Simulation summary

compound; space group; experiment; theory; volume [Å³/atom]
Zn₄CaSrN₄; P3̄m1, no. 164; -; DFT-r2SCAN; 12.8
Pt₃Ti₂Sc₃; P6₃/mcm, no. 193; -; DFT-r2SCAN; 18.3
Rh3PdSi4; R3; -; DFT-r2SCAN; 13.1
BeCu₂Os₃Sc₃; Imma, no. 74; -; DFT-r2SCAN; 15.2
PtB; I4/mmm, no. 139; PtB (P63/mmc): volume = 9.91 Å³/atom (diffraction); DFT-PBE; 13.9
RhBaF₆; R3̄m, no. 166; -; DFT-r2SCAN; 14.5
WNbO₄; P2₁, no. 4; -; DFT-r2SCAN; 11.4
CaRaCs₂I₆; P2₁/c, no. 14; -; r²SCAN+rVV10; 49.6
NbTa₃O₆; R3̄, no. 148; -; DFT-r2SCAN; 13.6
CaYO₄B; Pnma, no. 62; -; DFT-r2SCAN; 12.8
AlNi₆Mn; P4/mmm, no. 123; -; DFT-PBEsol; 10.8
LaOI; R3̄m, no. 166; LaOI (P4/nmm): volume = 26.12 Å³/atom (diffraction); r²SCAN+rVV10; 27.0